{"compound": "C₂H₃AgClN", "space_group": "P2₁/m, #11", "system": "at 3 gigapascals", "method": "evGW0@PBEsol", "theoretical smallest direct gap [eV]": 5.373}
{"compound": "YAl₂GaN₄", "space_group": "Pm, #6", "method": "GW (G0W0 from PBEsol)", "theoretical smallest direct gap [eV]": 3.871}
{"compound": "Li₂SnGeSe₃S", "space_group": "Cm, #8", "method": "HSE06", "theoretical smallest direct gap [eV]": 2.352}
{"compound": "ZnTl₂Se₄", "space_group": "I-4, #82", "system": "constrained to the ZnIn₂Se₄ lattice", "method": "HSE06", "theoretical smallest direct gap [eV]": 1.037}
{"compound": "ordered Cd₀.₂₅Zn₀.₇₅O", "space_group": "R-3m, #166", "method": "MN12-L", "theoretical smallest direct gap [eV]": 0.535, "measured": "Cd0.25Zn0.75O (alloy, P63mc): band gap = 2.46 eV (film, near-band-edge luminescence)"}
{"compound": "ZrGe4SiN8", "space_group": "R3m", "method": "r2SCAN", "theoretical smallest direct gap [eV]": 1.860}
{"compound": "yttrium oxytelluride (Y₂O₂Te)", "space_group": "I4/mmm, #139", "system": "+1.6% biaxial strain parallel to (110), zero out-of-plane strain", "method": "r2SCAN", "theoretical smallest direct gap [eV]": 2.649}
{"compound": "ordered Zn₀.₅Hg₀.₅O", "space_group": "C2/c, #15", "system": "-4.5% biaxial strain parallel to (001)", "method": "DD-PBE0", "theoretical smallest direct gap [eV]": 2.186}
{"compound": "MgZn2Te3", "space_group": "Cmc21", "method": "r2SCAN+D4", "theoretical smallest direct gap [eV]": 2.329}
{"compound": "LiBiOSe", "space_group": "P4/nmm, #129", "system": "-1.5% biaxial strain parallel to (001)", "method": "M06", "theoretical smallest direct gap [eV]": 3.304}
{"compound": "Sn2GeSi5", "space_group": "P-42m", "system": "+1.5% uniaxial strain along [110]", "method": "HSE06", "theoretical smallest direct gap [eV]": 0.785}
{"compound": "Mg₃VO₄", "space_group": "P2/c, #13", "system": "-3.6% biaxial strain parallel to (100)", "method": "evGW0@r2SCAN", "theoretical smallest direct gap [eV]": 3.765}
{"compound": "zinc tin diphosphide (ZnSnP₂)", "space_group": "P-4m2, #115", "method": "mBJ+SOC", "theoretical smallest direct gap [eV]": 1.259, "measured": "ZnSnP2 (chalcopyrite, I-42d): band gap = 1.6 eV (direct, approximate value)"}
{"compound": "Cd4Mg2Se5Te", "space_group": "P3m1", "system": "at 0.5 GPa", "method": "r2SCAN+rVV10", "theoretical smallest direct gap [eV]": 0.656}
{"compound": "BaWSe₄", "space_group": "I4₁/amd, #141", "method": "HSE06", "theoretical smallest direct gap [eV]": 1.710}
{"compound": "ordered ZnSe₀.₁₂₅Te₀.₈₇₅", "space_group": "P3m1, #156", "system": "-3% biaxial strain parallel to (10-10), zero out-of-plane strain", "method": "PBEsol", "theoretical smallest direct gap [eV]": 0.696}
{"compound": "CdZnIn4O8", "space_group": "R3m", "method": "PBEsol", "theoretical smallest direct gap [eV]": 0.390}
{"compound": "KAgPtF₆", "space_group": "P312, #149", "system": "constrained to the RbAgPtF₆ lattice", "method": "HSE06", "theoretical smallest direct gap [eV]": 4.229}
{"compound": "GaAl₂N₃", "space_group": "Imm2, #44", "method": "HSEsol", "theoretical smallest direct gap [eV]": 4.548, "measured": "GaAl2N3 (alloy, P63mc): band gap = 4.87 eV (film, optical transmittance and reflectance)"}
{"compound": "aluminium antimonate (AlSbO₄)", "space_group": "Cmcm, #63", "method": "PBEsol", "theoretical smallest direct gap [eV]": 1.241}
{"compound": "2H delafossite silver aluminum oxide", "system": "ε_[0001] = +1%, uniaxial", "method": "HSE06", "theoretical smallest direct gap [eV]": 3.925}
{"compound": "Sr₂CaBN₃", "space_group": "P4/mmm, #123", "method": "HSE06", "theoretical smallest direct gap [eV]": 1.748}
{"compound": "Sr₂TeBr₂", "space_group": "R-3m, #166", "system": "ε_[0001] = +2.25%, uniaxial", "method": "DD-RSH-CAM", "theoretical smallest direct gap [eV]": 5.115}
{"compound": "ScInAlN₃", "space_group": "P3m1, #156", "system": "ε_[1-100] = -2.25%, uniaxial", "method": "HSE06", "theoretical smallest direct gap [eV]": 3.357}